DFT results

AlGaN2 (R3m), biaxial ε∥ = +3%, (0001) plane by PW91 -> theoretical smallest direct gap 2.079 eV
Hg3AsSe4I (P63mc) by HSE06@PBE -> theoretical smallest direct gap 2.029 eV
rock-salt zinc monoxide (Fm-3m) by GW (G₀W₀@PBE) -> theoretical smallest direct gap 2.955 eV [lab value: ZnO (hexagonal, P63mc): band gap 3.3 eV]
rhombohedral BaTiO3 (R3m) by PW91 -> theoretical smallest direct gap 2.981 eV [lab value: BaTiO3 (tetragonal, P4mm): smallest direct gap 3.05 eV (single crystal, 298 K, from k^2 extrapolation, optical absorption edge)]
PtSnSe4, 2D sheet, biaxial in-plane strain ε = +0.5% by HSE06@PBE -> theoretical smallest direct gap 1.881 eV
SnTiSr2O6 (Fm-3m), at p = 6 GPa by LAK -> theoretical smallest direct gap 3.796 eV
GaIn2AlO6 (P-6m2) by hybrid DFT (HSE06) -> theoretical smallest direct gap 3.553 eV
InGa3Al2N6 (Pm), +1% uniaxial strain along [010] by LAK -> theoretical smallest direct gap 2.283 eV
AuScSSe (P3m1) by DFT (r2SCAN) (remark: doubtful: the gap is so narrow that the bands may be crossed or inverted) -> theoretical smallest direct gap 0.082 eV
GeO2 (germanium(IV) oxide) (I-4m2), under biaxial strain of +2% in the (100) plane, other dimensions fixed by HSE06@PBE -> theoretical smallest direct gap 5.140 eV [lab value: unstrained GeO2 (rutile, P42/mnm): band gap 4.68 eV (10 K, optical absorption)]
AlInN2 (I-42d) by PBE+D3 -> theoretical smallest direct gap 1.418 eV [lab value: Al0.5In0.5N (alloy, wurtzite, P63mc): optical gap 2.56 eV (film, sputtered on sapphire, degenerate n-type 10^20-10^21 cm-3, Burstein-Moss shifted)]
chalcopyrite copper gallium ditelluride by PBE0 -> theoretical smallest direct gap 1.928 eV [lab value: band gap 1.24 eV (chalcopyrite)]
Ga4Se3S (P3m1), biaxial ε∥ = -3%, (0001) plane by HSE06@PBE -> theoretical smallest direct gap 2.497 eV
zinc-blende ZnSe (F-43m) by WC -> theoretical smallest direct gap 0.983 eV [lab value: band gap 2.8 eV (bulk)]
alpha-lead tin tetrafluoride (P4/nmm) by hybrid DFT (HSE06) -> theoretical smallest direct gap 4.415 eV [lab value: PbSnF4 (fluorite, Fm-3m): band gap 3.5 eV (quenched to room temperature)]
InTaC2 (P63mc), on the lattice of InVC2 by GW (G₀W₀@PBE) -> theoretical smallest direct gap 1.464 eV